Calculated properties

When rock-salt GaP is calculated with LDA, the volume is 16.2 Å³/atom. Measurements on GaP (F-43m) find a volume of 20.24 Å³/atom (diffraction).
When TlLi2CuO2 in I4mm is calculated with MACE-MPA-0 (machine-learned potential), the formation energy is -1.25 eV/atom.
We ran GGA-PBE on Te2MoO9 in Cmmm, No. 65 and found that its calculated band gap is 0.21 eV.
When MgSnO2 in P4/nmm is calculated with HSE06@PBE, the calculated band gap is 2.77 eV.